{"formula": "C7H9NO6S", "sg": "P-1, no. 2", "case": "at 1.5 gigapascals", "xc": "SevenNet-l3i5+D3(BJ) (machine-learned potential)", "atomic volume [Å^3/atom]": 8.5, "expt.": "C7H9NO6S (P-1) at ambient pressure: volume 9.66 Å³/atom (293 K, diffraction)"}
{"formula": "Y2AgCd", "sg": "P4/mmm, no. 123", "case": "(001) plane strained biaxially by +3.6%", "xc": "MS2", "calculated band-gap energy [eV]": 0.00}
{"formula": "InBi", "sg": "P4/nmm, no. 129", "xc": "DFT-HSE06", "calculated band-gap energy [eV]": 0.00}
{"formula": "WSBr4", "sg": "P-1, no. 2", "case": "lattice fixed to that of WSCl4", "xc": "MS0", "lowest photon energy hν with α ≥ 10 μm⁻¹ [eV]": 1.527, "R at 589 nm [%]": 30.15, "refractive index n (λ = 589 nm)": 2.891, "optical extinction coefficient at a wavelength of 589 nm": 1.190, "refractive index n (λ = 193 nm)": 1.827, "optical extinction coefficient at a wavelength of 193 nm": 0.981}
{"formula": "Au2In2Sb", "sg": "P-3m1", "case": "-2% biaxial strain in the (0001) plane", "xc": "SevenNet-0 (machine-learned potential)", "atomic volume [Å^3/atom]": 24.4}
{"formula": "K3AlP2", "sg": "C2/c, no. 15", "xc": "DFT-PBEsol", "atomic volume [Å^3/atom]": 36.3, "expt.": "K3AlP2 (P-1): volume 29.67 Å³/atom (diffraction)"}
{"formula": "Hf3Co4Al", "sg": "R-3m, no. 166", "xc": "DFT-PBEsol", "C13 [GPa]": 118.2, "C33 [GPa]": 278.5, "C44 [GPa]": 74.37, "highest spin magnetic moment among all atomic sites [μ_B]": 0.869, "Poisson's ratio (Voigt–Reuss–Hill average)": 0.302, "longitudinal sound speed in the polycrystalline material [km/s]": 4.890}
{"formula": "PbClI", "sg": "Pnma, no. 62", "xc": "GLLB-SC", "remark": "doubtful", "electron effective mass [m0]": 0.43}